Calculated properties

Formula & Symmetry & System & Functional & Remark & Volume [Å³ per atom] & experimental value \\
\hline
Hf2Zr3O10 & R-3m & at 2 GPa & PET-MAD-S 1.6+D3(BJ) (machine-learned potential) & - & 11 & - \\
gamma-cuprous iodide & - & at 8 GPa & PBEsol+U & - & 24 & CuI (F-43m) at ambient pressure: volume = 27.74 Å³/atom (diffraction) \\
hexagonal cadmium(II) selenide & - & - & DFT (PBE) & - & 30 & volume = 28.05 Å³/atom (diffraction) \\
TaNbC$_2$ & P-6m2 & - & PET-OMat-S (machine-learned potential) & - & 12 & - \\
Ge$_6$O & P-31m & at 20 GPa & GFN1-xTB (tight binding) & doubtful: it relaxed to a cell whose proportions differ from the given one's by over 8% & 16 & - \\
Sc$_4$InBN$_6$ & P3m1 & - & DFT (PBEsol) & - & 13 & - \\
HfZn$_2$Ga & P4/mmm & - & DFT-LDA & - & 15 & - \\
Li$_2$Cr$_3$OsO$_8$ & R3m & - & PBE+U & - & 11 & - \\
HfSi$_2$O$_6$ & C2 & - & PET-OMAD-S+D3(BJ) (machine-learned potential) & - & 15 & - \\
BaSnO$_3$ (barium metastannate) & Pm-3m & at 8 GPa & PET-OMAD-S+D3(BJ) (machine-learned potential) & - & 13 & BaSnO3 (Pm-3m) at ambient pressure: volume = 13.87 Å³/atom (diffraction) \\
Ti6ZnSn & P-6m2 & +1% biaxial strain in the (11-20) plane & DFT (PBE) & - & 17 & - \\
AsBrK2Li2 & No. 160 & at 2 GPa & DFT-LDA & - & 28 & - \\